Compound  Symmetry  System  Method  Remark  Electron mobility μ⊥ (perpendicular to the strained plane, T = 300 K) [cm²/Vs]  Directionally averaged hole mobility at 300 K [cm²/Vs]  Hole mobility at 300 K averaged over directions in the strained plane [cm²/Vs]  Hole mobility perpendicular to the strained plane at 300 K [cm²/Vs]  measured
SiC  P4₂/mnm  -1.6% biaxial strain parallel to (001)  PBEsol on HSE06 bands+SOC  doubtful  1300  361.7  465.4  154.4  unstrained SiC (6-layer polytype, P63mc): electron mobility 400 cm²/(V s) (300 K, handbook's upper value for pure samples); unstrained SiC (6H, P63mc): hole mobility 40 cm²/(V s) (300 K, drift mobility)